Computed values

Within rSCAN, CoPd₅ (R32) (6 GPa) is found to have a near-Fermi-level density of states (DOS, window half-width ≈ 0.2 eV) of 1.066 states/eV per atom, a spin polarization near the Fermi level of -72.62 % and a maximum site-projected spin moment of 2.374 μ_B.
YbAg₂P₂ (P-3m1) (keeping the YbZn₂P₂ lattice) was studied in MACE-MPA-0 (machine-learned potential), where its bulk elastic modulus equals 100 GPa.
carbon dioxide (P4₂/mnm) (1 GPa) was studied in GW (G0W0 from r2SCAN), where its theoretical minimum direct energy gap equals 11.27 eV.
In₃BN₄ (Imm2) was studied in PET-OMat-S (machine-learned potential), where its frequency of the lowest Γ-point optical mode (negative values denote imaginary frequencies) equals -545.1 cm⁻¹.
UPTe (I4/mmm) was studied in r2SCAN (remark: doubtful), where its mean atomic volume equals 24.3 A^3/atom. Measurements on UPTe (I4/mmm) find a volume of 23.85 Å³/atom (diffraction).
Ta₅V₃N₈ (Amm2) was studied in r2SCAN, where its formation energy from the elements equals -1.25 eV/atom.
Within PBEsol+SOC, PtNi₆AgAl₈ (Cmmm) is found to have a near-Fermi-level density of states (DOS, window half-width ≈ 0.4 eV) of 0.378 states/eV per atom.
Ni₂Cu (P2/m) was studied in TM, where its magnetization M equals 0.32 μB per atom.
V₄GaGeC₂ (P-6m2) was studied in r2SCAN, where its near-Fermi-level density of states (DOS, window half-width ≈ 0.2 eV) equals 0.507 states/eV per atom.
Within PBEsol, CsKTeF₆ (P312) is found to have a mean atomic volume of 23.6 A^3/atom.
Within LDA, Ti₂Ru₂CoCuAl₂ (P-4m2) is found to have a formation energy from the elements of -0.62 eV/atom.
FeCo₂Al₃ (I4/mmm) (I4/mmm site ordering, fraction of unlike pairs = 67%) was studied in r2SCAN, where its formation energy from the elements equals -0.42 eV/atom.
Y6NbO12 (R-3) was studied in SOGGA, where its near-Fermi-level density of states (DOS, window half-width ≈ 0.4 eV) equals 0.582 states/eV per atom.
K₂NbVS₄ (P-6m2) was studied in PBEsol, where its elastic modulus C33 equals 171.3 GPa, its elastic modulus C44 equals 46.36 GPa, its ν_VRH equals 0.231, its isotropic aggregate V_P equals 6.090 km s⁻¹, its speed of sound (shear waves, polycrystal) equals 3.601 km s⁻¹ and its Debye temperature from elastic wave velocities equals 446.9 K.
Within LDA, GeSi4 (I-4m2) is found to have a theoretical energy band gap of 0.46 eV. As measured, Si0.8Ge0.2 (alloy, amorphous) has an optical gap of 1.62 eV (film, hydrogenated (a-Si1-xGex:H), glow discharge).
Within HSE06, Na₂MnS₂ (Ibam) (remark: not the ground state) is found to have a frequency of the lowest Γ-point optical mode (negative values denote imaginary frequencies) of -26.35 cm⁻¹.
Sr₂MgNbO₆ (C2/m) (under biaxial strain of -1.5% in the (001) plane) was studied in r2SCAN, where its length of lattice vector a equals 9.646 Å, its unit-cell edge length b equals 5.566 Å, its cell parameter along the c axis equals 5.683 Å, its crystal density equals 5.138 g/cm3, its average nearest-neighbor distance equals 2.105 Å and its shortest Nb–neighbor distance in the first coordination shell equals 1.968 Å.
cotunnite HfO2 (Pnma) (+2% uniaxial strain along [010], other dimensions held) was studied in HSE06, where its theoretical minimum direct energy gap equals 5.120 eV and its 50th-percentile optical transition energy equals 10.44 eV. When unstrained HfO2 (phase not stated) is measured, the smallest direct gap is 5.9 eV.
Within MACE-MPA-0 (machine-learned potential), Fe₅Co₄Pd (P4/mmm) is found to have a formation energy from the elements of -0.03 eV/atom.
rock-salt GaN (Fm-3m) was studied in HSE06, where its theoretical energy band gap equals 1.88 eV. In experiments on GaN (hexagonal, P63mc), the band gap is 3.44 eV (298 K).
Within LDA, HfW2O8 (P-3m1) (remark: doubtful: it includes the strain energy of another functional's geometry) is found to have a formation energy from the elements of -2.73 eV/atom.
Within N12, ordered AlAs₀.₇₅Sb₀.₂₅ (R3m) (+2% axial strain along [0001] at fixed cross-section) is found to have a directionally averaged hole effective mass (harmonic mean) of 0.250 mₑ, an E_strained − E_unstrained of 3.628 meV atom⁻¹ and a σ (uniaxial, tension positive) of 2.650 GPa.
BaCuAg₂In (I4mm) ([001] axis strained uniaxially by +3%) was studied in r2SCAN, where its near-Fermi-level density of states (DOS, window half-width ≈ 0.2 eV) equals 0.512 states/eV per atom, its E_strained − E_unstrained equals 2.434 meV atom⁻¹ and its σ (uniaxial, tension positive) equals 0.922 GPa.
Within PBEsol, Na₄BaAs₂ (R-3m) (ε_biax = +3% in the (10-10) plane, all other strains zero) is found to have a directionally averaged hole effective mass (harmonic mean) of 0.182 mₑ, an E_strained − E_unstrained of 8.767 meV atom⁻¹ and an average in-plane normal stress (+ tensile, − compressive) of 1.662 GPa.